Formula & Symmetry & Case & Method & Formation energy [eV atom⁻¹] & measured \\
\hline
Zr5CTe3 & P21/m & no spin & DFT-r2SCAN & -0.82 & - \\
Sc11Hg4B20 & P-3m1 & - & DFT-r2SCAN & -0.79 & - \\
HfRh & Pmma & - & DFT-r2SCAN & -0.88 & HfRh (Pm-3m): formation enthalpy -192 kJ/mol (give or take 0.023) \\
BaCa & P4/mmm & - & DFT-r2SCAN & 0.04 & - \\
CuAu-ordered InAlAs2 & - & - & DFT-r2SCAN & -0.49 & - \\
Na8Mg9Al6SiP16 & P1 & - & HSEsol & -0.70 & - \\
ReSbO5 & P212121 & - & DFT-r2SCAN & -1.60 & - \\
YCo2Si2 & I4/mmm & - & DFT-r2SCAN & -0.76 & - \\
Ba13CaAcBi7In6O42 & R3 & - & r2SCANh & -2.17 & - \\
CsCa3O & Amm2 & - & DFT-r2SCAN & -1.21 & - \\
TiMnIr2 & Fm-3m & - & DFT-r2SCAN & -0.78 & - \\
HfGaSn & Cmcm & no spin & DFT-r2SCAN & -0.27 & - \\
Hf3Ni3As4 & I-43d & - & r2SCAN+rVV10 & -0.88 & - \\
NpOTe & P4/nmm & - & DFT-r2SCAN & -2.48 & - \\
Gd3ZrO5N & Cmc21 & - & DFT-HSE06 & -3.12 & - \\
Ra2Nb2O7 & Cmc21 & - & r2SCAN+rVV10 & -3.16 & - \\